{"formula": "Cu2SnSiF12", "sg": "P-1", "xc": "BEEF-vdW", "net magnetization [μB/atom]": 0.12}
{"formula": "In3TiSn2O6", "sg": "C2/m, #12", "case": "ordered C2/m structure with 67% unlike-atom pairs", "xc": "r2SCAN", "net magnetization [μB/atom]": 0.08}
{"formula": "MnPd4Au", "sg": "P-1, #2", "xc": "HSE06", "net magnetization [μB/atom]": 0.00}
{"formula": "EuNiGe3", "sg": "I4mm", "xc": "rSCAN", "net magnetization [μB/atom]": 1.35, "experiment": "saturation moment per atom = 1.4 μB (BaNiSn3-type tetragonal, single crystal, in a saturating field, 1.8 K, single-crystal magnetisation)"}
{"formula": "Ti", "sg": "Pm-3n", "xc": "AM05", "net magnetization [μB/atom]": 0.53}
{"formula": "LaV2O6", "sg": "C2/m", "case": "+1.5% biaxial strain in the (010) plane", "xc": "PBEsol", "net magnetization [μB/atom]": 0.11}
{"formula": "L12 PtNi3", "sg": "Pm-3m, #221", "case": "↑↓↑↓ spin stacking of (111) planes", "xc": "HSE06", "net magnetization [μB/atom]": 0.00, "experiment": "PtNi3 (Cu3Au type (L1_2), ordered, Pm-3m): saturation moment per atom = 0.38 μB (annealed, ordered; extrapolated to 0 K)"}
{"formula": "AlMn", "sg": "P4/mmm, #123", "case": "+1.2% biaxial strain parallel to (001)", "xc": "PBEsol", "remark": "not the ground state", "net magnetization [μB/atom]": 0.00}
{"formula": "TiVPt2Se8", "sg": "P2/m, #10", "xc": "GAM", "net magnetization [μB/atom]": 0.10}
{"formula": "Ba2NiF6", "sg": "I4/mmm", "xc": "LDA", "net magnetization [μB/atom]": 0.22}
{"formula": "Pt3PdNi4", "sg": "Pmm2", "xc": "PBEsol", "net magnetization [μB/atom]": 0.49}
{"formula": "Co2PtNi", "sg": "Amm2", "xc": "LDA", "net magnetization [μB/atom]": 1.10}
{"formula": "Co4PtNi4", "sg": "I4/mmm", "xc": "PBEsol", "net magnetization [μB/atom]": 1.05}
{"formula": "Ir12Co2Ni", "sg": "I4/m", "case": "-0.8% biaxial strain in the (001) plane", "xc": "PBEsol", "net magnetization [μB/atom]": 0.22}
{"formula": "FeNi5Au2N2", "sg": "I4/mmm, #139", "xc": "HSE06", "net magnetization [μB/atom]": 0.56}
{"formula": "RuCo2GeSi2", "sg": "Amm2, #38", "xc": "MS-PBEl", "net magnetization [μB/atom]": 0.31}
{"formula": "V4Pd4AgAu3", "sg": "C2", "case": "+1% biaxial strain in the (001) plane", "xc": "PBEsol", "remark": "doubtful", "net magnetization [μB/atom]": 0.01}
{"formula": "Ti2CrCoPt2Al2", "sg": "Pmmm, #47", "case": "uniaxially strained by +1.5% along [100], zero transverse strain", "xc": "r2SCAN", "remark": "doubtful", "net magnetization [μB/atom]": 0.13}
{"formula": "BiNiO3 (bismuth nickel oxide)", "sg": "R3m, #160", "xc": "MS-B86bl", "net magnetization [μB/atom]": 0.20}
{"formula": "TaFe4Cd", "sg": "F-43m, #216", "xc": "r2SCAN", "net magnetization [μB/atom]": 1.31}
{"formula": "Fe2TeS6", "sg": "P4_2/mnm, #136", "case": "at 10 GPa", "xc": "rSCAN", "net magnetization [μB/atom]": 0.41}
{"formula": "MnIr2Sn", "sg": "Fm-3m, #225", "case": "same cell size and shape as MnIr2Ga", "xc": "AM05", "net magnetization [μB/atom]": 1.20}
{"formula": "FeCo7", "sg": "Pmmm, #47", "xc": "PBEsol+SOC", "net magnetization [μB/atom]": 1.74}
{"formula": "CaMg2Co6Ni3", "sg": "R-3m, #166", "xc": "PBE", "net magnetization [μB/atom]": 0.83}